CoPd2Cu3Sn6 in P3m1 by r2SCAN => V/N 19 Å3/atom
MoP2 (molybdenum diphosphide) in Cmc21, ε_[100] = +1.5%, uniaxial by r2SCAN => V/N 15 Å3/atom
CsRbK2Ca4As4 in I4mm by SevenNet-l3i5 (machine-learned potential) => V/N 35 Å3/atom
γ-nickel(II) orthosilicate, at 5 GPa by MACE-MPA-0 (machine-learned potential) => V/N 9 Å3/atom; vs experiment: Ni2SiO4 (Fd-3m) at ambient pressure: volume = 9.30 Å³/atom (296 K, diffraction)
Li2PbNb2O7 in I4/mmm by SCAN => V/N 12 Å3/atom
InPO in C2/m by rev-vdW-DF2 => V/N 19 Å3/atom
FeSi2 in Fm-3m by MACE-MPA-0 (machine-learned potential) => V/N 13 Å3/atom; vs experiment: FeSi2 (P4/mmm): volume = 12.47 Å³/atom (diffraction)
chalcopyrite silver aluminium telluride, biaxially strained by -1.5% in the (100) plane by r2SCAN => V/N 30 Å3/atom; vs experiment: unstrained AgAlTe2 (I-42d): volume = 29.31 Å³/atom (diffraction)
Mg2GeO4 in P-3m1 by SevenNet-l3i5+D3(BJ) (machine-learned potential) => V/N 11 Å3/atom; vs experiment: Mg2GeO4 (Fd-3m): volume = 10.01 Å³/atom (diffraction)
CdHg3MgSe5 in C222 by r2SCAN => V/N 29 Å3/atom
Ru3Ga2B2 in Cmmm, ε_[001] = +3.6%, uniaxial by PET-OMAD-S (machine-learned potential) => V/N 11 Å3/atom
Li2Ba2AsBi in Amm2 by PBEsol => V/N 29 Å3/atom
C15H10O2 in P-1, at 2 GPa by r2SCAN+D3(BJ) => V/N 8 Å3/atom; vs experiment: C15H10O2 (P-1) at ambient pressure: volume = 9.78 Å³/atom (296 K, diffraction)
CsInMo2O8 in P-3m1 by r2SCAN => V/N 20 Å3/atom
Ca2Au2Cd3 in C2/m by BEEF-vdW => V/N 25 Å3/atom
In2Ge2S7 in Fd-3m, at 6 GPa by PET-OMAD-S (machine-learned potential) => V/N 19 Å3/atom
Ba6Bi3N2 in I4/mmm, ε_[110] = +1%, uniaxial by PBEsol => V/N 36 Å3/atom
Lu3O8 in P-62m by PBEsol => V/N 14 Å3/atom
PbCrS2 in P4/nmm by r2SCAN => V/N 23 Å3/atom
Cu2BiAlSe4 in I-42m by SevenNet-0 (machine-learned potential) => V/N 25 Å3/atom
GaAs5Se6Te3 in P3m1, biaxially strained by -1.5% in the (0001) plane by MACE-MPA-0+D3(BJ) (machine-learned potential) => V/N 24 Å3/atom
La2SeH4 in R-3m by r2SCAN => V/N 15 Å3/atom
Ca2NiO4 in I4/mmm, spins alternating (110) planes by r2SCAN => V/N 11 Å3/atom
Al6Se5S in P3m1 by HSE06+D3 => V/N 25 Å3/atom
SrAg2AuGa4 in I4/mmm, ε_[001] = +3.6%, uniaxial by PBEsol => V/N 20 Å3/atom
Sn2Se3 (tin sesquiselenide) in R-3m by r2SCAN+rVV10 => V/N 26 Å3/atom
Y4Ir7Ge6 in Im-3m by HSE06 => V/N 17 Å3/atom
PbCd4Se5 in I-4 by r2SCAN => V/N 31 Å3/atom
Ag2ZnSiTe4 in I-42m by r2SCAN => V/N 30 Å3/atom
YMn2B2 in I4/mmm by r2SCAN (remark: doubtful) => V/N 13 Å3/atom
Hf2TiPd2Ni2Sb4 in Pm, at 8 GPa by PBEsol => V/N 18 Å3/atom
MgAu2Ga in P63/mmc, +1.5% biaxial strain in the (11-20) plane by WC => V/N 18 Å3/atom; vs experiment: unstrained MgAu2Ga (P63/mmc): volume = 17.91 Å³/atom (297 K, diffraction)